Computed values

DFT (PBE) run on germanium selenide, freestanding sheet finished: electron affinity = 3.37 eV
DFT-LDA run on Sc3InAlN5 (space group I4mm) (remark: doubtful: the gap is so narrow that the bands may be inverted) finished: m_e* = 0.23 m_0
DFT (PBE) run on ZrCuInBi (space group P4/nmm), (100) surface, 4.2 Å film finished: electronic density of states near the Fermi level (within about 0.2 eV) = 0.539 states/eV per atom
DFT (PBEsol) run on In5Sb4Bi (space group Imm2), (100) surface, 4.7 Å film finished: ionization energy = 4.72 eV
DFT-LDA run on rutile-type silica, (001) slab, 9.4-Å-thick slab (remark: doubtful: it includes the strain energy of another functional's geometry) finished: surface energy γ = 3.19 J m-2 [experimental value: SiO2 (amorphous): mean surface energy = 0.259 J/m² (296 K, surface in air, HF solution calorimetry)]
MACE-MPA-0 (machine-learned potential) run on alpha-tin monoxide (remark: doubtful: it includes the strain energy of another functional's geometry) finished: formation energy per atom = -1.39 eV atom⁻¹ [experimental value: formation enthalpy = -285.8 kJ/mol, or -1.481 eV/atom (298 K, Barin thermochemical tables)]
hybrid DFT (HSE06) run on SrB6 (space group Pm-3m), (311) surface, 5.0 Å film finished: electron affinity = 3.13 eV
DFT (PBEsol) run on dihafnium sulfide (space group P6₃/mmc), (10-10) slab, 11.6-Å-thick slab finished: mean distance to the closest neighbouring atom = 2.557 Å, slab thickness between the outermost nuclei = 10.40 Å, minimum nearest-neighbour distance = 2.499 Å
DFT (PBEsol) run on GaAl₂N₃, film with its surfaces parallel to the (010) planes, film thickness ~14 Å, {110}-oriented with respect to the parent cubic axes, In in place of the outermost Al finished: mean distance to the closest neighbouring atom = 1.922 Å, out-of-plane distance between the outermost atoms = 13.05 Å, substituent–host NN distance in the slab = 2.063 Å
DFT (r2SCAN) run on CaBe₂AsP (space group C2/m) finished: m_h* (harmonic average over directions) = 0.252 m_0
PET-OMat-S (machine-learned potential) run on TaMo (space group Cmmm) finished: average volume per atom = 16.9 Å³ per atom
MACE-MPA-0+D3(BJ) (machine-learned potential) run on Cd3HgCl5Br3 (space group Cm) finished: bulk modulus B_0 = 16 GPa
DFT (PBEsol) run on ordered HgTe₀.₅Se₀.₅ (space group P-4m2) finished: average volume per atom = 31.7 Å³ per atom
DFT (PBE) run on Fe2CoNi (space group I4/mmm), (100) surface, 7.3 Å film finished: surface energy γ = 2.38 J m-2
DFT (PBEsol) run on lithium metasilicate (space group Cmc2₁), (110) slab, 4.7-Å-thick slab finished: surface energy γ = 0.99 J m-2
DFT (r2SCAN) run on SnCuO₂ (space group P4mm), freestanding sheet, 4L (remark: doubtful) finished: electronic density of states near the Fermi level (within about 0.2 eV) = 0.261 states/eV per atom
rev-vdW-DF2 run on molybdenum sulfide selenide (space group P-3m1), neutral Mo_S defect, +3.6% biaxial strain in the (0001) plane of the ordered structure, 24-atom supercell (remark: doubtful: the cells may differ in a second way, such as a distortion that only some of them made, so their differences needn't come from the stated change) finished: displacement d_max of the most displaced host atom = 0.341 Å
hybrid DFT (HSE06) run on SnPtS2Se2 (space group Pm), sheet, 1 layer (remark: doubtful) finished: ionization energy = 6.44 eV
MACE-MPA-0 (machine-learned potential) run on TiSnO₄ (space group Pmn2₁) finished: formation energy per atom = -2.48 eV atom⁻¹
rev-vdW-DF2 run on GeSb2S4 (space group R3m), Ti substituting for Sb (site 1 of 2), 1 in 8 finished: lattice parameter along the a axis = 3.842 Å, lattice parameter c = 37.44 Å, mean dopant–neighbour distance over the 6 closest atoms = 2.502 Å, volume change per atom = -1.731 %
DFT (PBE) run on ordered Al₀.₅Ga₀.₅N (space group Pmn2₁) finished: formation energy per atom = -0.90 eV atom⁻¹
DFT (PBEsol) run on FePtNi₂ (space group Pmmm) finished: net spin moment = 1.09 μB/atom
DFT (PBE) run on ordered Si₀.₅Ge₀.₅ (space group Pmma), (100) slab, film thickness: 5.9 Å, termination: H finished: ionization energy = 4.76 eV
DFT (PBEsol) run on LaCu₂Si₂ (space group I4/mmm), (100) slab, 8.2-Å-thick slab finished: mean distance to the closest neighbouring atom = 2.498 Å, slab thickness between the outermost nuclei = 6.322 Å, minimum nearest-neighbour distance = 2.325 Å